Computed values

* Sn2TiO4 (space group P42/mbc), Ta substituting for Ti, 1 in 4: DD-RSH-CAM (remark: doubtful) theoretical widest gap near the Fermi level 1.928 eV; vs observed: undoped Sn2TiO4 (P42/mbc): band gap = 1.5 eV (powder, surface photovoltage spectroscopy)
* Hf3Ir2CuAl3 (space group P-62m), (10-10) surface, 18.6 Å film: r2SCAN work function 4.16 eV
* W3MoSi8 (space group Cmmm): LDA density of states within about 0.4 eV of the Fermi level 0.132 states/eV per atom
* rhombohedral Bi2Se3 (space group R-3m, #166): rVV10 lattice constant a 4.231 Å, lattice constant c 29.13 Å; vs observed: a = 4.14 Å